CrGeTe3 (R-3): theory against experiment

Band gap: calculated: r2SCANh 0.79 eV; r2SCAN+D3(BJ) 0.54 eV; optB88-vdW 0.41 eV; WC 0.35 eV; LDA+U 0.00 eV; GGA-PBEsol 0.00 eV; HSE06 0.83 eV; LDA 0.00 eV; r²SCAN 0.47 eV; PBE+D3(BJ) 0.00 eV; TASK 0.36 eV; GGA-PBE 0.40 eV; rev-vdW-DF2 0.17 eV; N12-SX 0.87 eV | experiment: 0.6 eV (indirect, approximate)
Lattice constant a: calculated: rev-vdW-DF2 6.889 Å; PBE+D3(BJ) 6.82 Å; r2SCAN+D3(BJ) 6.863 Å; r2SCAN+rVV10 6.874 Å | experiment: 6.826 Å (layered rhombohedral, hexagonal setting, powder XRD); 6.827 Å (trigonal R-3 layered, single crystal, hexagonal setting, literature diffraction); 6.809 Å (270 K, diffraction)
Transverse speed of sound: calculated: r2SCAN+rVV10 1.78 km/s | experiment: 1.783 km/s (polycrystal); 1.521 km/s (polycrystal)
Debye temperature: calculated: r2SCAN+rVV10 193 K | experiment: 198 K (layered rhombohedral, single crystal, calorimetric, specific heat)
Net moment: calculated: r2SCAN+D3(BJ) 0.6 μB/atom; WC 0.6 μB/atom; LDA+U 0.6 μB/atom; r2SCANh 0.6 μB/atom; rev-vdW-DF2 0.6 μB/atom; PBE+D3(BJ) 0.599 μB/atom; GGA-PBE 0.6 μB/atom; HSE06 0.6 μB/atom; optB88-vdW 0.601 μB/atom; r²SCAN 0.6 μB/atom; PBE+rVV10L+U 0.602 μB/atom; LDA 0.599 μB/atom; GGA-PBEsol 0.598 μB/atom; rVV10 0.6 μB/atom | experiment: 0.6 μB (saturation moment per atom, layered van der Waals honeycomb, single crystal, 2 K, isothermal magnetization)
Volume: calculated: rVV10 28.98 Å³/atom; LDA 26.59 Å³/atom; PET-OMat-S+D3(BJ) (machine-learned potential) 26.43 Å³/atom; PBE+D3(BJ) 26.49 Å³/atom; MACE-MPA-0+D3(BJ) (machine-learned potential) 26.68 Å³/atom; r²SCAN 29.85 Å³/atom; r2SCAN+D3(BJ) 28.11 Å³/atom; GGA-PBE 31.39 Å³/atom; r2SCAN+rVV10 28.34 Å³/atom; SevenNet-l3i5+D3(BJ) (machine-learned potential) 26.99 Å³/atom; rev-vdW-DF2 27.84 Å³/atom | experiment: 27.36 Å³/atom (270 K, diffraction)